Simulation summary

chalcopyrite cadmium silicon arsenide ((001) in-plane biaxial strain of +3%) was studied in WC, where its strain energy equals 10.19 meV/atom and its average in-plane normal stress (+ tensile, − compressive) equals 2.216 GPa. Within rVV10, B2 AuMn (remark: not the ground state) is found to have a C12 of 103.7 GPa, a C44 of 60.27 GPa, a highest spin moment of any atom of 3.885 Bohr magnetons, a VRH Poisson's ratio of 0.370, an aggregate compressional wave velocity VP of 3.521 km s⁻¹ and a transverse acoustic velocity vT in polycrystalline form of 1.600 km s⁻¹. Experiment gives AuMn (phase not stated) an ordered moment of 4.6 μB (for Mn, neutron diffraction). molybdenum trifluoride (R-3c) was studied in CHGNet 0.3.0 (machine-learned potential), where its average volume per atom equals 16.4 Å³ per atom. As measured, it has a volume of 14.10 Å³/atom (diffraction). Within PET-OMat-S+D3(BJ) (machine-learned potential), gamma-aluminum hydride ((010) in-plane biaxial strain of -3%) is found to have a strain energy of 5.427 meV/atom and an average in-plane normal stress (+ tensile, − compressive) of -3.161 GPa. A freestanding sheet of zirconium disulfide (uniaxially strained by +1.5% along a shortest lattice vector) was studied in WC, where its EA equals 5.32 eV. pyrochlore lanthanum dititanate (Fd-3m) ((110) biaxial strain, ε∥ = +3%, ε⊥ = 0) was studied in r²SCAN, where its mean NN distance equals 2.094 Å, its distance from lanthanum to the closest atom in its first coordination shell equals 2.296 Å and its maximum first-shell La–neighbour separation r_max equals 2.311 Å. Ga5AlP6 (Cm) ((001) biaxial strain, ε∥ = +2%, ε⊥ = 0) was studied in optB88-vdW, where its theoretical smallest valence-to-conduction band gap at the same k-point equals 1.330 eV. Ge2S3Se (P3m1) (cell parameters taken from Sn2S3Se) was studied in MACE-MPA-0+D3(BJ) (machine-learned potential) (remark: without LO-TO splitting), where its ω_max(Γ) equals 292 cm-1.